Task: estimate the GGA-PBEsol result for the Ga_{Co} defect in NiCo₂RuSi₈ in P4/mmm, No. 123 (sublattice concentration 1/4).
Answer: unit-cell edge length c 5.483 angstrom, mean dopant–neighbour distance over the 8 closest atoms 2.521 angstrom and change in average atomic volume 3.931 %

Task: estimate the SevenNet-l3i5 (machine-learned potential) result for ordered AlP₀.₅As₀.₅(11-20) surface in P3m1, No. 156 (9.8 Å thick film).
Answer: γ_surf 0.72 J/m2

Q: What does r²SCAN give for the neutral v_{Ni} defect (site 2 of 3) in NiPtSi₂ in Pm, No. 6 (24-atom supercell)?
A: The average nearest-neighbor outward relaxation at the defect site is -0.040 angstrom and the maximum displacement of a host atom from its unrelaxed position is 0.113 angstrom.

Task: estimate the MACE-MPA-0 (machine-learned potential) result for SnAlNi₄Hf₄ in P4/m, No. 83.
Answer: formation energy -0.58 eV per atom

Q: What does PET-OMAD-S (machine-learned potential) give for wurtzite ZnTe(10-10) surface in P6₃mc, No. 186 (11.3 Å thick film)?
A: The γ_surf is 0.28 J/m2.
Measurements on ZnTe (F-43m) find a surface energy of 0.56 J/m² ((110) face, fracture energy, fracture experiments).

Task: estimate the DFT-LDA result for the neutral v_{O} defect (next to 3 W) in ordered W₀.₅Mo₀.₅O₂ in P-6m2, No. 187 (24-atom supercell).
Answer: calculated gap between the highest occupied and lowest unoccupied levels 0.198 eV

Task: estimate the GGA-PBE result for a (10-11)-oriented film of Ga₂La (≈9 Å thick, Ga → Li substitution at the outermost Ga sites).
Answer: DOS within ~0.2 eV of EF 1.020 states/eV per atom

Task: estimate the PBE+D3(BJ) result for Sn₅CdO₆ in Pm, No. 6.
Answer: formation energy -1.27 eV per atom

Task: estimate the PBE+D3 result for an isolated sheet of Ge₂CO₂ in I-4m2, No. 119 (layer count 1).
Answer: calculated minimum direct band gap 1.683 eV

Task: estimate the GGA-PBE result for R8 Si(11-20) surface (16.5 Å thick hydrogen-passivated film).
Answer: nucleus-to-nucleus film thickness excluding hydrogen atoms 16.17 angstrom and shortest distance between non-H atoms 2.321 angstrom

Q: What does MACE-MPA-0 (machine-learned potential) give for the Zn_{Ga} defect (4-fold site) in AlGa₂InO₆ in Cm, No. 8 (sublattice concentration 1/8)?
A: The substitution energy E_sub is 1.95 eV.

Q: What does GGA-PBE give for the (10-10) surface of Hf2ZrC3 in P-3m1 (11.3 Å film)?
A: The E_vac − EF is 3.80 eV.

Task: estimate the HSE result for the (11-20) surface of In3As2Sb in P3m1 (6.6 Å film).
Answer: calculated minimum direct band gap 1.148 eV

Q: What does GGA-PBEsol give for 2H-SiC (at a (0001) biaxial strain of -0.75%)?
A: The lattice constant a is 3.052 angstrom and the unit-cell edge length c is 5.068 angstrom.
Experimentally, unstrained SiC (α, wurtzite, P63mc) has a = 3.081, c = 5.039 Å.

Q: What does PET-MAD-S 1.6+D3(BJ) (machine-learned potential) give for MoSTe in Cm?
A: The formation energy is -0.65 eV per atom.

Task: estimate the r²SCAN result for Sn substituting for In in Y2Sc2InN5 in R3m (1 in 4) (remark: doubtful).
Answer: substitution energy E_sub 0.55 eV

Q: What does r²SCAN give for ScGa3Al2N6 in Cm?
A: The electron effective mass m* is 0.27 m_0.

Task: estimate the GGA-PBEsol result for Pd₂KO₃ in R-3m, No. 166.
Answer: calculated largest gap near EF 0.381 eV and calculated gap between the highest occupied and lowest unoccupied levels 0.381 eV

Task: estimate the DFT-LDA result for I substituting for Te (next to 3 Ga) in InGaSeTe in P3m1 (1 in 8) (remark: doubtful: it includes the strain energy of another functional's geometry).
Answer: substitution energy E_sub -0.09 eV

Task: estimate the GGA-PBEsol result for Ge3C in P3m1.
Answer: average volume per atom 17.1 Å^3/atom

Task: estimate the GGA-PBE result for the In_{Zn} defect in ordered Cd₀.₅Zn₀.₅Se in R3m, No. 160 (sublattice concentration 1/7).
Answer: calculated largest gap near EF 0.407 eV and calculated gap between the highest occupied and lowest unoccupied levels 0.000 eV
Measurements on undoped Cd0.5Zn0.5Se (alloy, F-43m) find a band gap of 2.1 eV (experimental value quoted from Adachi's 2009 compilation).

Task: estimate the r²SCAN result for the Bi_{Ti} defect in Ti₂TaBa₃O₉ in P2/m, No. 10 (sublattice concentration 1/4) (remark: doubtful: it includes the strain energy of another functional's geometry).
Answer: substitution energy E_sub 6.54 eV

Task: estimate the revTPSS result for SnSb₂S₂Te₂ in R3m, No. 160.
Answer: calculated largest gap near EF 0.240 eV and calculated gap between the highest occupied and lowest unoccupied levels 0.240 eV

Q: What does MACE-MPA-0 (machine-learned potential) give for the neutral Zrᵢ defect in t-ZrO₂ (O-rich limit, 48-atom supercell)?
A: The ΔEf is 13.10 eV.